Simulation summary

tetragonal In2BiAs in I-42d | r2SCAN+rVV10 | net magnetic moment μ 0.0 μ_B/atom
monoclinic Y2Ge2O7 in P21/c | r²SCAN | average volume per atom 14 A^3/atom; vs observed: Y2Ge2O7 (P43212): volume 13.01 Å³/atom (295 K, diffraction)
hexagonal Pt3AuB in P-62m | r²SCAN | crystal density 18.35 g/cm³ | energy relative to competing phases 53 meV atom⁻¹ | cohesive energy Ec 5.49 eV per atom | D(EF) 0.39 per eV per atom
KZnScTe3 in Cmcm | r²SCAN | net magnetic moment μ 0.0 μ_B/atom
orthorhombic Zn2AlO2N in Pca21 | r²SCAN | average volume per atom 11 A^3/atom
orthorhombic Ca2ZnO3 in Cmc21 | r²SCAN | crystal density 3.65 g/cm³ | energy relative to competing phases 100 meV atom⁻¹ | cohesive energy Ec 4.95 eV per atom
chalcopyrite AgGaS2 in I-42d | r²SCAN | crystal density 4.66 g/cm³ | energy relative to competing phases -71 meV atom⁻¹ | cohesive energy Ec 3.52 eV per atom; vs observed: density 4.701 g/cm³ (tetragonal, single crystal)
tetragonal CaSmAlO4 in I4mm | r²SCAN | crystal density 5.81 g/cm³ | energy relative to competing phases 6 meV atom⁻¹
monoclinic ordered MgGeAs0.5P1.5 in C2, (30-1) surface | r²SCAN | specific surface energy 0.8 J m-2
monoclinic Bi2ZnFe2O8(OH)2 in P21/c | PBEsol+U, on the structure from r2SCAN+U | ion-clamped dielectric constant 7.75
Pd3Se2 in R32 | r2SCAN+rVV10 | average volume per atom 19 A^3/atom
orthorhombic Sr2LaCu4O8 in Cmmm | r²SCAN | net magnetic moment μ 0.0 μ_B/atom
hexagonal RbMg(CO3)F in P-62m | HSE06 | calculated minimum vertical gap between the valence and conduction bands 6.80 eV
trigonal Fe2Si3 in P-3m1 | r²SCAN | formation energy from the elements -0.2 eV per atom
rhombohedral YInSe2 in R-3m | r2SCAN+rVV10 | crystal density 5.36 g/cm³ | energy relative to competing phases 33 meV atom⁻¹ | cohesive energy Ec 4.60 eV per atom
inverse spinel MgIn2S4 in Imma | r²SCAN | calculated minimum vertical gap between the valence and conduction bands 1.51 eV
tetragonal Hf2Pd2Au in I4/mmm | Meep, on r2SCAN | wire-grid polarizer extinction ratio at 365 nm 29.3 dB | WGP transmission T (λ = 365 nm) 65 %
monoclinic SnSe3 in P21/m | r2SCAN+rVV10 | crystal density 5.42 g/cm³ | energy relative to competing phases 153 meV atom⁻¹ | cohesive energy Ec 3.07 eV per atom | D(EF) 0.14 per eV per atom
tetragonal MnNiAl2 in P4/mmm | r²SCAN | average volume per atom 13 A^3/atom
trigonal HfTa3C2 in P-3m1, spin-orbit: if heavy | Ziman's formula (on r2SCAN's electron-phonon coupling, with PBEsol's spin-orbit correction) | relative increase in electron-phonon resistivity with temperature at 300 K in r²SCAN (spin-orbit correction included, if any) 0.364 % per K
orthorhombic K2PdP2 in Cmcm | HSE06 | calculated minimum vertical gap between the valence and conduction bands 2.06 eV | crystal density 3.06 g/cm³ | energy relative to competing phases -100 meV atom⁻¹; vs observed: density 3.142 g/cm³ (K2PdAs2 type, X-ray)
tetragonal Zn2OS in I-42d | G₀W₀@r2SCAN (with r2SCAN's spin-orbit coupling added) | smallest direct bandgap in single-shot GW (G₀W₀) with spin–orbit effects 2.85 eV | calculated offset of the smallest direct gap above the band gap in G0W0 with SOC 0.00 eV
tetragonal SmCo2B2 in I4/mmm | r2SCAN+rVV10 (remark: 4f moments left out) | net magnetic moment μ 0.0 μ_B/atom
tetragonal MgBeGe2P4 in I-4 | B3LYP, of the electrons alone, at long wavelengths | n_max − n_min 0.068 | optical refractive index 2.953